spinel CdCr2O4 in Fd-3m was studied in PBEsol+U (remark: on the crystal relaxed again in that), where its ε(0) equals 10. ZnSb2O6 in P42/mnm was studied in RPBE, where its unit-cell parameter a equals 4.806 Å and its unit-cell parameter c equals 9.465 Å. In experiments on ZnSb2O6 (P42/mnm), a = 4.67, c = 9.24 Å (ordoñezite). half-Heusler lithium zinc phosphide was studied in AM05, where its ΔHf equals -0.5 eV atom⁻¹. WAl4 in Cm was studied in BLYP, where its cell volume per atom equals 17 A^3/atom. Within r2SCAN meta-GGA, baryte (barium sulfate) is found to have a cell volume per atom of 15 A^3/atom. Experiment gives it a volume of 14.44 Å³/atom (293 K, diffraction). Within vdW-DF-cx, BaPd(IO3)4 in P1 is found to have a cell volume per atom of 16 A^3/atom. As measured, BaPd(IO3)4 (P1) has a volume of 16.60 Å³/atom (293 K, diffraction). bixbyite In2O3 in Ia-3 was studied in SCAN, where its unit-cell parameter a equals 10.140 Å. In experiments on it, a = 10.121 Å (cubic bixbyite, single crystal, melt-grown). zinc-blende GaAs in F-43m was studied in MS2, where its G_iso equals 47.2 GPa, its E_iso equals 116 GPa, its isotropic Poisson's ratio equals 0.226, its elastic tensor component C11 equals 114 GPa, its elastic tensor component C12 equals 48.8 GPa and its elastic tensor component C13 equals 48.8 GPa. Experimentally, it has a shear modulus of 46.6 GPa, a Young's modulus of 120 GPa (zincblende), a Poisson's ratio of 0.24, a C11 of 118.8 GPa (single crystal, 300 K) and a C12 of 53.8 GPa (zinc blende, 300 K).